Calculated properties

## trigonal Na2BaMgPNO8 in P3
PBE+D3 results
remark: doubtful: it includes the strain energy of another functional's geometry
heat of formation: -2.08 eV/atom

## orthorhombic Sn2S3Te in Pmc21
PET-OMAD-S (machine-learned potential) results
remark: doubtful: it includes the strain energy of another functional's geometry
heat of formation: -0.31 eV/atom

## Pt2NiPdSi4 in Pm
SCAN results
remark: doubtful: it includes the strain energy of another functional's geometry
heat of formation: -0.69 eV/atom

## PtNiSi2 in Pmn21
r²SCAN+rVV10 results
remark: doubtful: it includes the strain energy of another functional's geometry
heat of formation: -0.58 eV/atom

## L12 FeNi3
DFT-PBEsol results
heat of formation: -0.08 eV/atom

## orthorhombic BeZnO2 in Pmn21
DFT (LDA) results
heat of formation: -2.30 eV/atom

## In2ScGaAl4O12 in P1
DFT-PBEsol results
remark: doubtful: it relaxed to a cell whose proportions differ from the given one's by over 8%
heat of formation: -2.51 eV/atom

## cubic CuGaAl in F-43m
PBE+D4 results
remark: doubtful: it includes the strain energy of another functional's geometry
heat of formation: -0.12 eV/atom

## monoclinic Al3GaTeSe3 in Cm
PET-OMAD-S+D3(BJ) (machine-learned potential) results
heat of formation: -0.49 eV/atom

## monoclinic InTaS2Se2 in P21/c
rev-vdW-DF2 results
remark: doubtful: it includes the strain energy of another functional's geometry
heat of formation: -0.56 eV/atom

## monoclinic In2Al8P5Sb5 in Cm
DFT-PBE results
heat of formation: -0.28 eV/atom

## ilmenite-type ZnTiO3 in R-3
DFT (LDA) results
remark: doubtful: it includes the strain energy of another functional's geometry
heat of formation: -2.68 eV/atom
experimental value: formation enthalpy = -309.1 kcal/mol (298 K)

## monoclinic SnWO5 in Cm
DFT-PBEsol results
heat of formation: -1.85 eV/atom

## rock-salt PbSe in Fm-3m
AM05+SOC results
remark: doubtful: it includes the strain energy of another functional's geometry
heat of formation: -0.48 eV/atom
experimental value: formation enthalpy = -23.9 kcal/mol (298 K)

## hexagonal WTiSi2 in P-6m2
BLYP results
remark: doubtful: it includes the strain energy of another functional's geometry
heat of formation: -0.04 eV/atom

## C49 TiSi2 in Cmcm
DFT (LDA) results
heat of formation: -0.68 eV/atom
experimental value: TiSi2 (orthorhombic, Fddd): formation enthalpy = -42.9 kcal/mol

## tetragonal Cs4SnPbCl12 in P4/mmm
PET-OMAD-S (machine-learned potential) results
heat of formation: -1.49 eV/atom

## orthorhombic ZrW2N3 in Cmc21
DFT-r2SCAN results
heat of formation: -0.72 eV/atom

## orthorhombic AuCuAl4 in Cmme
PET-MAD-S 1.6 (machine-learned potential) results
heat of formation: -0.15 eV/atom

## Zn6Ga2AlBN8 in P1
PET-OMAD-S+D3(BJ) (machine-learned potential) results
heat of formation: -0.28 eV/atom

## breithauptite (NiSb) in P63/mmc
DFT-PBE results
heat of formation: -0.27 eV/atom
experimental value: formation enthalpy = -66 kJ/mol (298 K, thermochemical tables)

## rhombohedral AgInSTe in R3m
DFT-PBEsol results
heat of formation: -0.23 eV/atom

## rhombohedral Cd2AsCl in R3m
PBE+D3(BJ) results
remark: doubtful: it includes the strain energy of another functional's geometry
heat of formation: -0.35 eV/atom

## 3R-NbS2 in R3m
MACE-MPA-0 (machine-learned potential) results
remark: doubtful: it includes the strain energy of another functional's geometry
heat of formation: -1.02 eV/atom
experimental value: NbS2 (phase not stated): formation enthalpy = -356 kJ/mol (298.15 K)